Computed values

crystal	symmetry	case	theory	remark	result	experimental value
In6SbBi5	Pmm2	biaxially strained by +2% in the (001) plane	PBE	doubtful	mean density of states in a window of roughly ±0.4 eV centred on E_F 0.347 states/eV per atom	-
marcasite-type RuAs2	-	-	AM05	-	mean atomic volume 16 Å^3/atom	volume = 16.61 Å³/atom (diffraction)
AlSc2N3	P-3m1	under uniaxial strain of +2.4% in the [0001] direction, other dimensions fixed	HSE06	-	calculated lowest direct bandgap 2.989 eV	-
V6PtSi	Pm-3	-2.25% biaxial strain in the (001) plane, other dimensions held	PBE	-	⟨σ_∥⟩ (tension positive) -12.32 GPa	-
Ru	-	biaxially strained by +1% in the (0001) plane	PET-OMat-S (machine-learned potential)	-	minimum optical phonon frequency ω_min at the Γ point (imaginary modes negative) 190.9 cm^-1	-
BAlN2	P4/mmm	-	PBEsol	-	mean atomic volume 7 Å^3/atom	-
RbInS2	I-42d	-	LDA	-	mean atomic volume 28 Å^3/atom	RbInS2 (C2/c): volume = 29.33 Å³/atom (diffraction)
SnSiO4	C2	uniaxial strain ε = -1.5% along [010]	PBEsol	-	maximum distance from Sn to its first-shell neighbors 1.945 Å; avg. transverse strain ε_T 0.486 %	-
FeRu	Cmmm	-	r2SCAN	doubtful: it includes the strain energy of another functional's geometry	E_form 0.2 eV atom⁻¹	-
GeS2	-	2D sheet, ΔL/L_0 = +3% along the in-plane direction orthogonal to a shortest lattice vector, other dimensions clamped	MACE-MPA-0 (machine-learned potential)	-	strain-induced change in total energy 6.171 meV per atom; uniaxial stress (tension positive) 1.524 N/m	-
Pt4GeSi3	Pm	+1% uniaxial strain along [010]	PBE	-	mean atomic volume 16 Å^3/atom	-
Sn2Si3	Imm2	biaxially strained by -0.5% in the (100) plane	GFN1-xTB (tight binding)	-	strain-induced change in total energy 0.459 meV per atom; ⟨σ_∥⟩ (tension positive) -0.639 GPa	-
PtHfS4	P2/m	-	LDA	-	m_e* 0.43 m_0	-
Ag	-	-	PET-OMAD-S (machine-learned potential)	-	mean atomic volume 17 Å^3/atom	volume = 16.87 Å³/atom (diffraction)
VWS2Se2	P3m1	biaxially strained by +2% in the (0001) plane	vdW-DF-cx	-	magnetization M 0.1 μB/atom	-
elpasolite Cs2LiYCl6	Fm-3m	-1% uniaxial strain along [110]	GLLB-SC	-	m_e* 1.28 m_0	-